Simulation summary

Calculations on KScCd2F8 (Cm) (+1.5% uniaxial strain along [010]) with DFT-HSE06 yield a calculated band gap of 5.66 eV. Calculations on C2Mo3N2Nb (Pmm2) with DFT-PBEsol yield a formation energy from the elements of -0.63 eV per atom. With DFT-PBEsol, we obtain for a sheet of Mo2STe3 (+2.4% biaxial strain in its plane) (remark: doubtful) an electron affinity of 3.89 eV. With PET-OMat-S (machine-learned potential), we obtain for Pt7Si4 (Imm2) a lowest optical-branch frequency at the BZ center (negative for an imaginary mode) of 32.47 cm^-1. With GW (G₀W₀@PBE), we obtain for CO6Si2 (C2) a calculated minimum direct band gap of 9.394 eV. Calculations on potassium hexahydridoplatinate(IV) (K2PtH6) (Fm-3m) (+1.2% biaxial strain in the (110) plane) with DFT-PBE yield an energy relative to the unstrained structure of -0.031 meV/atom and an average in-plane stress (σ_xx + σ_yy)/2 (tensile > 0) of 0.373 GPa. With AM05, we obtain for CGe3Si2 (P3m1) an electronic density of states near the Fermi level (within about 0.2 eV) of 0.088 states/eV per atom. With DFT-PBEsol, we obtain for C4Si3Ta (Pm) an electronic density of states near the Fermi level (within about 0.2 eV) of 0.225 states/eV per atom. With PBE+D3(BJ), we obtain for BiC2V (P6_3mc) (-2.4% biaxial strain in the (0001) plane) a relative change in the (0001) interplanar spacing of 1.522 %. Calculations on AsIn3Sb2 (P3m1) (on the lattice of Ga3AsSb2) with DFT-PBEsol yield a mean nearest-neighbor separation of 2.571 Å and an average In-site bond length (4 nearest neighbors) of 2.587 Å. With DFT-PBEsol, we obtain for Bi2CdMg2 (P-3m1) a mean atomic volume of 28.2 Å^3/atom. In experiments on Nb (Im-3m), the bulk modulus is 170 GPa. Calculations on columbium (Nb) with CHGNet 0.3.0 (machine-learned potential) yield a bulk modulus B of 132 GPa. Calculations on N8PbSi5 (Pm) with DFT-PBEsol yield a m_e* of 0.55 m_0. Calculations on AlGaP2 (P-4m2) (+1% biaxial strain in the (001) plane, other dimensions held) with revPBE yield a m_e* of 0.19 m_0. Calculations on MoReS2Te2 (P3m1) (-4.5% biaxial strain in the (0001) plane) with PBE+D3(BJ) yield a mean atomic volume of 18.8 Å^3/atom. Calculations on Hf4N7NbZr2 (C2/m) with DFT-PBE yield a shortest center-to-vertex distance in the Zr coordination polyhedron of 2.264 Å and a longest Zr–neighbour distance in the first coordination sphere of 2.358 Å. Calculations on Hf3O8Ti (I-42m) (at 8 GPa) with DFT-PBEsol yield a lattice constant a of 4.949 Å, a c lattice constant of 10.16 Å, a mass per unit volume of 9.492 g/cm³, a mean nearest-neighbor separation of 1.963 Å, a shortest center-to-vertex distance in the O coordination polyhedron of 1.847 Å and a longest O–neighbour distance in the first coordination sphere of 2.146 Å. With MACE-MPA-0 (machine-learned potential), we obtain for AgInW2O8 (I-4) (remark: without LO-TO splitting) an ω_max(Γ) of 842 cm^-1. With DFT (LDA), we obtain for CN3Ti4 (Pmmm) a lattice constant a of 2.972 Å, a b of 4.186 Å, a c lattice constant of 5.947 Å, a mass per unit volume of 5.510 g/cm³, a mean nearest-neighbor separation of 2.093 Å and a shortest center-to-vertex distance in the C coordination polyhedron of 2.093 Å. Calculations on FePdV6 (Pm-3) with SevenNet-l3i5 (machine-learned potential) yield a VRH shear modulus G of 55.39 GPa, a Young's modulus E in the Hill approximation of 151.8 GPa, a c11 of 259.3 GPa, a c12 of 162.1 GPa, a c44 of 60.42 GPa and a Poisson's ratio (Hill) of 0.370. With DFT-PBEsol, we obtain for Cl3HgSr (R3c) an electronic density of states near the Fermi level (within about 0.2 eV) of 0.360 states/eV per atom. Calculations on Ag2Cu3NiSn2 (Pm) with PET-OMat-S (machine-learned potential) yield a lowest optical-branch frequency at the BZ center (negative for an imaginary mode) of 65.85 cm^-1. Calculations on O4SiSn (C2) with DFT (LDA) (remark: doubtful) yield a hole effective mass (harmonic mean over directions) of 4.591 m_0. Experiment gives Co2GaMn (Fm-3m) at ambient pressure a saturation moment per atom of 1.02 μB. Calculations on Heusler Co2GaMn (Fm-3m) (at 12 GPa) with DFT-PBEsol yield a net magnetic moment μ of 1.01 μB/atom.